Simulation summary

When RuTi (space group Pm-3m) (on the lattice of RuZr) is calculated with r2SCAN (remark: without LO-TO splitting), the highest-frequency Γ mode without LO–TO splitting is 129 cm^-1. When alpha-tungsten disilicide (-1% biaxial strain in the (100) plane) is calculated with revPBE (remark: without LO-TO splitting), the highest-frequency Γ mode without LO–TO splitting is 457 cm^-1. In experiments on WSi2 (I4/mmm), the highest zone-centre phonon is 450 cm⁻¹ (film, Raman scattering). We ran SevenNet-l3i5 (machine-learned potential) on Ba2TiPbO6 (space group Fm-3m) (remark: without LO-TO splitting) and found that its highest-frequency Γ mode without LO–TO splitting is 687 cm^-1. We ran r2SCAN on RuSi2 (space group Fm-3m) (on the lattice of NiSi2) (remark: without LO-TO splitting) and found that its highest-frequency Γ mode without LO–TO splitting is 370 cm^-1. We ran PBE+D3(BJ) on 2H-tungsten diselenide (-0.5% biaxial strain in the (0001) plane) (remark: without LO-TO splitting) and found that its highest-frequency Γ mode without LO–TO splitting is 307 cm^-1. In experiments on unstrained WSe2 (P63/mmc), the highest zone-centre phonon is 310 cm⁻¹ (resonant Raman scattering). When Al3BP4 (space group P-43m) is calculated with PBE (remark: without LO-TO splitting), the highest-frequency Γ mode without LO–TO splitting is 563 cm^-1. We ran PET-OMAD-S (machine-learned potential) on HfTiVN3 (space group P3m1) (remark: without LO-TO splitting) and found that its highest-frequency Γ mode without LO–TO splitting is 601 cm^-1. We ran PET-MAD-S 1.6 (machine-learned potential) on LiLaI4 (space group Pmc21) (remark: without LO-TO splitting) and found that its highest-frequency Γ mode without LO–TO splitting is 256 cm^-1. We ran MACE-MPA-0 (machine-learned potential) on NbMoN2 (space group P-6m2) (remark: without LO-TO splitting) and found that its highest-frequency Γ mode without LO–TO splitting is 567 cm^-1. We ran LDA on ordered Ge0.625Si0.375 (space group P3m1) (+1% biaxial strain in the (0001) plane) (remark: without LO-TO splitting) and found that its highest-frequency Γ mode without LO–TO splitting is 406 cm^-1. When bismuth sulfide (space group R-3m) is calculated with PET-OMat-S+D3(BJ) (machine-learned potential) (remark: without LO-TO splitting), the highest-frequency Γ mode without LO–TO splitting is 262 cm^-1. We ran PBEsol on K4ZnP2 (space group R-3m) (-0.5% biaxial strain in the (0001) plane) (remark: without LO-TO splitting) and found that its highest-frequency Γ mode without LO–TO splitting is 414 cm^-1. In experiments on unstrained K4ZnP2 (R-3m), the highest zone-centre phonon is 415 cm⁻¹ (powder, far-infrared absorption). We ran LDA on In4PAs3 (space group Pmm2) (remark: without LO-TO splitting) and found that its highest-frequency Γ mode without LO–TO splitting is 311 cm^-1. When InBAl2P4 (space group Pm) (on the lattice of InBAl2As4) is calculated with LDA (remark: without LO-TO splitting), the highest-frequency Γ mode without LO–TO splitting is 568 cm^-1. We ran PBE on nickel monosilicide (space group Pmmn) (at 12 GPa) (remark: without LO-TO splitting) and found that its highest-frequency Γ mode without LO–TO splitting is 437 cm^-1. Experiment gives NiSi (Pnma) a highest zone-centre phonon of 398 cm⁻¹ (film, Raman scattering at room temperature). We ran GFN1-xTB (tight binding) on CuPt-ordered In0.5Ga0.5P (space group R3m) (+1.5% biaxial strain in the (0001) plane) (remark: without LO-TO splitting) and found that its highest-frequency Γ mode without LO–TO splitting is 336 cm^-1. In experiments on unstrained In0.5Ga0.5P (alloy, F-43m), the highest zone-centre phonon is 372 cm⁻¹ (infrared transmission). We ran rVV10 on ordered GeS0.25Se0.75 (space group Pm) (+3.6% uniaxial strain along [100]) (remark: without LO-TO splitting) and found that its highest-frequency Γ mode without LO–TO splitting is 274 cm^-1. We ran r2SCAN on yttrium scandate (space group R-3c) (remark: without LO-TO splitting) and found that its highest-frequency Γ mode without LO–TO splitting is 704 cm^-1. When a two-dimensional structure of iron selenide (+1.5% biaxial strain in its plane) is calculated with PET-OMat-S (machine-learned potential) (remark: without LO-TO splitting), the highest-frequency Γ mode without LO–TO splitting is 302 cm^-1. We ran MACE-MPA-0 (machine-learned potential) on Li3Br2I (space group I4/mmm) (remark: without LO-TO splitting) and found that its highest-frequency Γ mode without LO–TO splitting is 253 cm^-1. When Mn6InSn (space group P-6m2) is calculated with PET-OMat-S (machine-learned potential) (remark: not the ground state; without LO-TO splitting), the highest-frequency Γ mode without LO–TO splitting is 258 cm^-1. When ordered MgS0.5Te0.5 (space group P3m1) (+1% biaxial strain in the (11-20) plane) is calculated with MACE-MPA-0+D3(BJ) (machine-learned potential) (remark: without LO-TO splitting), the highest-frequency Γ mode without LO–TO splitting is 331 cm^-1. When ordered Pb3SnSe3.5Te0.5 (space group Pm) is calculated with PET-OMAD-S (machine-learned potential) (remark: without LO-TO splitting), the highest-frequency Γ mode without LO–TO splitting is 138 cm^-1. We ran PET-OMat-S (machine-learned potential) on RbGeBrI2 (space group Cm) (remark: without LO-TO splitting) and found that its highest-frequency Γ mode without LO–TO splitting is 181 cm^-1.